Experimentally, InP (F-43m) has a bulk modulus of 71 GPa (from measured elastic constants).
Q: What does GFN1-xTB (tight binding) give for indium monophosphide?
A: The bulk modulus is 68 GPa.

Q: What does PET-OMAD-S+D3(BJ) (machine-learned potential) give for a sheet of rhombohedral zinc gallium sulfide in R-3m (1-layer-thick film)?
A: The cleavage energy is 0.42 J/m².

Q: What does GGA-PBE give for Ga replacing Si in rhombohedral Ca2Mg3Si in R-3m (1 out of 4)?
A: The substitution energy is -0.34 eV.

Task: estimate the GGA-PBE result for cubic Al4As3P in P-43m.
Answer: mean electron mass 0.31 electron masses

Task: estimate the GGA-PBE result for the (010) surface of Ta2O5 in Pmmn (13.0 Å film).
Answer: surface energy 0.68 J/m²

Q: What does PBE+D3(BJ) give for a sheet of monoclinic Ga2TeSe in Cm (4-layer)?
A: The cleavage energy is 0.35 J/m².

Task: estimate the rSCAN result for monoclinic Hf3ZrSe4Te4 in Cm.
Answer: density of states within about 0.4 eV of the Fermi level 0.169 states/eV per atom

Q: What does TPSS give for a (010)-oriented orthorhombic InGa2Al2As5 surface in Imm2 (8.1 Å thick film) (remark: doubtful: it includes the strain energy of another functional's geometry)?
A: The surface energy is 0.58 J/m².

Q: What does GGA-PBE give for orthorhombic YSc2AlGa2N6 in Pmm2?
A: The hole mass (harmonic mean over directions) is 0.535 m_e.

Q: What does GGA-PBE give for a (001)-oriented monoclinic La2CdSnO6 surface in P21/c (6.0 Å thick film) (remark: doubtful: it includes the strain energy of another functional's geometry)?
A: The surface energy is 0.90 J/m².

Task: estimate the GGA-PBE result for a (100) film of vanadium(IV) oxide (thickness ≈ 9 Å, S substituted for the outermost O).
Answer: net moment 0.33 μB per atom

Task: estimate the SevenNet-0 (machine-learned potential) result for cubic CdCuAl4O8 in F-43m.
Answer: shear modulus (Hill average) 53.35 GPa, Young's modulus (Hill average) 145.6 GPa, highest zone-centre vibration of the computed cell 803.7 cm⁻¹, energy of mixing from CuAl2O4 and CdAl2O4 in the I41/amd structure 13.15 meV/atom, Poisson's ratio (Hill average) 0.365 and longitudinal speed of sound in a polycrystal 7.285 km/s

Experimentally, bulk LiInSe2 (Pna21) has a band gap of 2.86 eV.
Q: What does HSE06@PBE give for a (110)-oriented chalcopyrite lithium selenoindate surface (8.4 Å thick film)?
A: The theoretical smallest direct gap is 2.763 eV.

Task: estimate the GGA-PBE result for a (11-20)-oriented rhombohedral scandium orthoaluminate surface in R3c (5.1 Å thick film).
Answer: ionization potential 6.42 eV

Task: estimate the HSE06@PBE result for rhombohedral Hf3Si3N8 in R3.
Answer: theoretical widest gap near the Fermi level 4.028 eV and theoretical gap between filled and empty levels 4.028 eV

Q: What does GGA-PBE give for Au replacing Co in cubic TaCo2 in Fd-3m (1 out of 16)?
A: The density of states within about 0.4 eV of the Fermi level is 1.354 states/eV per atom, the spin polarisation near the Fermi level is -10.21 % and the largest spin moment on one atom is 0.303 μB.